Compound & Symmetry & Case & measured & Method & Remark & Result \\
\hline
IrAl3 & R-3m & -2.4% uniaxial strain along [1-100], other dimensions held & - & LDA & doubtful & mean Fermi velocity 6.504 10⁵ m/s \\
HfMoSi & F-43m & on the lattice of HfCoSi & - & PBE & - & mean Fermi velocity 2.773 10⁵ m/s; Drude plasma energy (mean over directions) 1.772 eV; resistivity times mean free path, ρλ (mean over directions) 47.35 10⁻¹⁶ Ω m² \\
zirconium nitride (ZrN) & Fm3̄m & in the unit cell of NbN & - & LDA (VWN) & doubtful & mean Fermi velocity 11.41 10⁵ m/s \\
NaSn₃ & Pm3̄m & uniaxial strain ∥ [001]: +2.4% & - & PBEsol & doubtful & mean Fermi velocity 6.959 10⁵ m/s; energy relative to the unstrained cell 1.638 meV/atom \\
hafnium nitride (HfN) & P6₃/mmc & - & - & LDA & doubtful & mean Fermi velocity 5.159 10⁵ m/s \\
InSbNAs & P3m1 & in the unit cell of InGaNAs & - & r2SCAN & doubtful & mean Fermi velocity 4.848 10⁵ m/s \\
CsCl-type MgPd & Pm3̄m & - & - & LDA & doubtful & mean Fermi velocity 6.090 10⁵ m/s \\
Pd₂AgLi & Fm3̄m & - & - & PBE & - & mean Fermi velocity 3.638 10⁵ m/s \\
tantalum nitride (TaN) & P6₃/mmc & - & - & PBEsol & doubtful & mean Fermi velocity 4.862 10⁵ m/s \\
Ti₂SeS & Pmm2 & - & - & r2SCAN & - & mean Fermi velocity 2.439 10⁵ m/s \\
HfMoN₂ & P3̄m1 & - & - & PBEsol & - & mean Fermi velocity 3.928 10⁵ m/s \\
hcp platinum & - & - & - & revPBE & - & mean Fermi velocity 3.541 10⁵ m/s; energy relative to the fcc structure 53.89 meV/atom \\
PdTeSe & P3m1 & - & - & PBE & doubtful & mean Fermi velocity 5.996 10⁵ m/s \\
Mg2PdZn & P4/mmm & -1% uniaxial strain along [110] & - & PBEsol & doubtful & mean Fermi velocity 9.435 10⁵ m/s \\
HfRuN₂ & P3m1 & - & - & RPBE & - & mean Fermi velocity 2.611 10⁵ m/s \\
Gd2SeP & R-3m & +1.5% biaxial strain in the (0001) plane, other dimensions held & - & PBEsol & - & mean Fermi velocity 3.769 10⁵ m/s; largest spin moment on one atom 6.761 μB; energy relative to the unstrained cell 5.713 meV/atom; mean in-plane stress, positive in tension 2.654 GPa \\
L12 Pd₃Au & Pm3̄m & biaxially strained by +2% in the (110) plane & - & PBE & doubtful & mean Fermi velocity 2.465 10⁵ m/s \\
Co₂FeSi & Fm3̄m & - & ordered moment 2.6 μB (L2_1 full Heusler, for Fe, 300 K, XMCD at L2) & TPSS & - & mean Fermi velocity 3.621 10⁵ m/s; largest spin moment on one atom 2.842 μB \\
B2 IrAl & Pm3̄m & - & - & vdW-DF-C09 & - & mean Fermi velocity 4.417 10⁵ m/s \\
hcp lanthanum & P6₃/mmc & - & - & PBE & doubtful & mean Fermi velocity 2.899 10⁵ m/s \\
ErNbMo₂ & P2/m & in the unit cell of ZrNbMo₂ & - & PBEsol & doubtful & mean Fermi velocity 2.236 10⁵ m/s \\
Mg₂AgPt & Fm3̄m & under 8 GPa & - & PBEsol & doubtful & mean Fermi velocity 10.66 10⁵ m/s \\
CoCuC₂ & Amm2 & - & - & PBE & - & mean Fermi velocity 2.288 10⁵ m/s; spin polarisation near the Fermi level -15.84 %; largest spin moment on one atom 0.873 μB \\
AuCu3-type ScIn3 & Pm-3m & -3.6% uniaxial strain along [111] & - & LDA & doubtful & mean Fermi velocity 5.632 10⁵ m/s \\
PtAg & P6₃/mmc & in the unit cell of CoAg & - & PBE & - & mean Fermi velocity 9.203 10⁵ m/s \\
Ga₂CuSn & Pmm2 & - & - & PBEsol & doubtful & mean Fermi velocity 8.985 10⁵ m/s \\
Cu2AlSn & P-6m2 & - & - & LDA & - & mean Fermi velocity 10.87 10⁵ m/s \\
Bi & P4/nmm & - & - & PBEsol & doubtful & mean Fermi velocity 13.48 10⁵ m/s \\
PtCoO₂ delafossite & - & biaxially strained by -2.25% in the (0001) plane & - & PBE & - & mean Fermi velocity 5.253 10⁵ m/s; mean in-plane stress, positive in tension -10.25 GPa \\
EuO & Fm-3m & +1% uniaxial strain along [111], other dimensions held & unstrained EuO (rock salt, Fm-3m): ordered moment 6.9 μB (for Eu) & LDA & - & mean Fermi velocity 1.370 10⁵ m/s; largest spin moment on one atom 6.670 μB \\
fcc cobalt & - & - & Co (cubic close-packed (fcc), nanocrystalline, Fm-3m): ordered moment 1.8 μB (film, 21.6 nm, for Co, 300 K, SQUID magnetometry) & LDA & - & mean Fermi velocity 3.820 10⁵ m/s; largest spin moment on one atom 1.595 μB \\
LiBi & P4/mmm & under 4 GPa & - & PBE & - & mean Fermi velocity 14.97 10⁵ m/s \\